r²SCAN+D3 gives gamma-CuTi-type ZrAg an a of 3.458 Å and a c-axis lattice parameter of 6.567 Å. As measured, ZrAg (P4/nmm) has a = 3.468, c = 6.603 Å (diffraction). rev-vdW-DF2 gives zinc-blende ZnS [F-43m] an a of 5.410 Å. As measured, ZnS (F-43m) has a = 5.406 Å (zincblende). optB86b-vdW predicts that Na6Si3OS8 [P2_1/c] has an a of 6.776 Å, a b lattice parameter of 14.333 Å, a c-axis lattice parameter of 17.389 Å and an angle β between lattice vectors a and c of 112.54 degrees. r²SCANh gives trilithium borate (Li3BO3) [P2_1/c] an a of 3.231 Å, a b lattice parameter of 9.119 Å, a c-axis lattice parameter of 8.251 Å and an angle β between lattice vectors a and c of 100.98 degrees. MS2 predicts that D022 TiAl3 [I4/mmm] has an a of 3.823 Å and a c-axis lattice parameter of 8.577 Å. When it is measured, a = 3.84, c = 8.58 Å (D0_22). revPBE gives Heusler Ru2TiSn [Fm-3m] an a of 6.322 Å. r²SCAN gives HfAu3 [Pmmn] an a of 4.825 Å, a b lattice parameter of 6.060 Å and a c-axis lattice parameter of 4.915 Å. vdW-DF-cx predicts that cubic gallium monophosphide has an a of 5.457 Å. When GaP (F-43m) is measured, a = 5.46 Å. BEEF-vdW gives CdCl2-type iron dichloride an a of 3.595 Å and a c-axis lattice parameter of 18.450 Å. In the lab, FeCl2 (R-3m) shows a = 3.579 Å (CdCl2 type). GGA-PBE gives vacancy-ordered double perovskite Cs2TeBr6 [Fm-3m] an a of 11.332 Å. When it is measured, a = 10.919 Å (cubic). optB88-vdW predicts that beryllium diiodide (BeI2) [I4_1/acd] has an a of 12.211 Å and a c-axis lattice parameter of 21.378 Å. Experiment gives BeI2 (I41/acd) a = 12.19, c = 21.325 Å (diffraction). HSE gives gadolinium ferroborate (GdFe3(BO3)4) [R32] an a of 9.551 Å and a c-axis lattice parameter of 7.610 Å. In experiments on GdFe3(BO3)4 (R32), a = 9.52, c = 7.544 Å (297 K, diffraction). PBE0 predicts that natrotantite (Na2Ta4O11) has an a of 6.205 Å and a c-axis lattice parameter of 36.666 Å. As measured, it has a = 6.209, c = 36.619 Å (diffraction). B3LYP predicts that GdFeO3 [Pnma] has an a of 5.665 Å, a b lattice parameter of 7.738 Å and a c-axis lattice parameter of 5.389 Å. Experimentally, it has a = 5.596, b = 7.656, c = 5.335 Å (powder XRD, on the paper's own axes). BLYP predicts that delafossite copper(I) ferrite has an a of 3.111 Å and a c-axis lattice parameter of 17.273 Å. In the lab, it shows a = 3.03, c = 17.14 Å (delafossite, powder, 298 K, XRD). HSE06+D3 predicts that rock-salt lanthanum monotelluride has an a of 6.339 Å. When it is measured, a = 6.43 Å (NaCl structure, X-ray powder diffraction). LAK predicts that half-Heusler ErPdBi has an a of 6.774 Å. In experiments on ErPdBi (F-43m), a = 6.595 Å (300 K, powder X-ray diffraction). vdW-DF-cx predicts that SnP2S6 [R3] has an a of 5.999 Å and a c-axis lattice parameter of 19.240 Å. In the lab, it shows a = 5.999, c = 19.424 Å (layered rhombohedral R3, hexagonal setting). vdW-DF-cx gives LiIn [Fd-3m] an a of 6.819 Å. When LiIn (Fd-3m) is measured, a = 6.792 Å (Zintl phase). BEEF-vdW gives cubic dimagnesium stannide an a of 6.855 Å. When it is measured, a = 6.779 Å (cubic). LAK predicts that AuBe5-type ZrNi5 [F-43m] has an a of 6.779 Å. Experiment gives it a = 6.707 Å (AuBe5 type, powder). BEEF-vdW predicts that Ni31Si12 [P321] has an a of 6.697 Å and a c-axis lattice parameter of 12.346 Å. In experiments on Ni31Si12 (P321), a = 6.671, c = 12.288 Å (hexagonal, X-ray diffraction). revPBE predicts that beta-gallium mononitride has an a of 4.574 Å. When it is measured, a = 4.5 Å (zincblende, 298 K). r²SCANh gives BaAg2SnS4 [I222] an a of 6.856 Å, a b lattice parameter of 7.229 Å and a c-axis lattice parameter of 8.184 Å. In experiments on it, a = 6.854, b = 7.127, c = 8.117 Å (diffraction, on the paper's own axes).